Calculated properties

TaGeSi (C2/c) by PET-OMat-S (machine-learned potential) → cell volume per atom 16 Å3/atom
hexagonal Nb₅Zn (#189), fixed Zr₅Zn cell by PBEsol (remark: without LO-TO splitting) → maximum zone-center phonon frequency (no LO-TO splitting) 141 cm^-1
rhombohedral KNa₂Sb (#160) by HSE06 → computed lowest direct bandgap 0.712 eV; vs experimental value: KNa2Sb (cubic, Fm-3m): band gap = 1.0 eV (p-type photocathode)
orthorhombic Mg₂HgSTe₂ (#44) by TASK → orientationally averaged effective hole mass (harmonic average) 0.473 mₑ
orthorhombic CaZn₂GaAl (#44), fixed LaZn₂GaAl cell by HSE12+SOC → DOS within ~0.2 eV of E_F 0.273 states/eV per atom
trigonal HfSnS₄ (#164) by r2SCAN+D3(BJ) (remark: without LO-TO splitting) → maximum zone-center phonon frequency (no LO-TO splitting) 361 cm^-1
orthorhombic RePt₅ (#65) by vdW-DF → DOS within ~0.2 eV of E_F 1.066 states/eV per atom
orthorhombic SrCdC₂N₄ (#63) by PBEsol → ⟨ε_∞⟩ 3.575, isotropically averaged refractive index n(λ → ∞) 1.891
monoclinic Sn₂PtS₃Se₃ (#8) by r²SCAN (remark: doubtful: it includes the strain energy of another functional's geometry) → formation energy -0.5 eV atom⁻¹
orthorhombic FrAgO₂ (#63) by PBEsol → cell volume per atom 25 Å3/atom
tetragonal ZrWCoSi₂ (#119), (110)-plane biaxial strain: -1.5% by SevenNet-l3i5 (machine-learned potential) → strain energy per atom 6.361 meV atom⁻¹, average in-plane stress (tensile positive) -4.382 GPa
monoclinic Ag₃As₁₁ (#8), (001)-plane biaxial strain: +1% by HSE06 (remark: doubtful: a label or description may not fit the structure that was computed) → (001) out-of-plane strain -0.686 %
YCrSi (P4/nmm) by SevenNet-l3i5 (machine-learned potential) (remark: not the ground state) → formation energy -0.4 eV atom⁻¹
tetragonal Zn₆SeTe₅ (#115) by Stillinger-Weber (force field) → single-crystal elastic constant C44 26.72 GPa, Poisson's ratio from the Hill-averaged bulk and shear moduli 0.324, longitudinal wave velocity of the polycrystalline aggregate 3.967 km/s, v_t (polycrystal) 2.022 km/s, Θ_D (elastic) 223.8 K
monoclinic MgSbSeSI (#12) by LDA → orientationally averaged effective hole mass (harmonic average) 0.707 mₑ, mixing energy relative to MgSbSe₂I and MgSbS₂I in the C2/m structure -3.332 meV atom⁻¹
hexagonal ThTlInF₆ (#174), (0001)-plane biaxial strain: -1.5% by N12 → ⟨ε_∞⟩ 3.291, isotropically averaged refractive index n(λ → ∞) 1.814
YZn2 (Imma) by HSE06 → formation energy -0.4 eV atom⁻¹; vs experimental value: formation enthalpy = -143.8 kJ/mol (powder, 298 K, zinc vapour pressure by dew point)
rhombohedral GeCdZn₅Se₇ (#160) by PBEsol → cell volume per atom 24 Å3/atom
tetragonal K₂NiCl₄ (#123) by r²SCAN → formation energy -1.6 eV atom⁻¹
tetragonal YCu₂Sn (#139), fixed YRh₂Sn cell by PBEsol → computed electronic band gap 0.0 eV
Ti7AlN2 (Fm-3m) by r²SCAN → formation energy -0.9 eV atom⁻¹
In3BP4 (Amm2) by HSE06 → cell volume per atom 22 Å3/atom
AlPO4 (P2/c) by PBEsol (remark: without LO-TO splitting) → maximum zone-center phonon frequency (no LO-TO splitting) 927 cm^-1
trigonal SnC₆Si (#156) by PBEsol → formation energy 1.0 eV atom⁻¹
Cs2KRbAg2P2 (Pm) by PBEsol → bulk modulus B_0 21 GPa
orthorhombic TiNbCN (#25) by MACE-MPA-0 (machine-learned potential) → VRH shear modulus G 87.34 GPa, Young's modulus (Voigt–Reuss–Hill average) 236.9 GPa, Poisson's ratio from the Hill-averaged bulk and shear moduli 0.356, longitudinal wave velocity of the polycrystalline aggregate 7.833 km/s, v_t (polycrystal) 3.702 km/s, Θ_D (elastic) 560.0 K; vs experimental value: TiNbCN (alloy, Fm-3m): Young's modulus = 460 GPa (sound velocity), Poisson's ratio = 0.22 (sound velocity)
hexagonal Zr₄GaSiC₂ (#187) by HSE03 → computed electronic band gap 0.0 eV
trigonal In₃NAs₂ (#156), (101̄0)-plane biaxial strain: -2% by HSE06 → cell volume per atom 23 Å3/atom
monoclinic Ba₂ZnCd₃O₆ (#5) by r²SCAN (remark: doubtful) → ε(0) 43
cubic CsRbAuI (#216) by PBEsol → computed lowest direct bandgap 3.017 eV
trigonal SrBiAsO₆ (#149) by PBEsol → formation energy -1.7 eV atom⁻¹
orthorhombic scandium oxide (#60) by PET-OMAD-S (machine-learned potential) → cell volume per atom 11 Å3/atom; vs experimental value: Sc2O3 (Ia-3): volume = 11.92 Å³/atom (diffraction)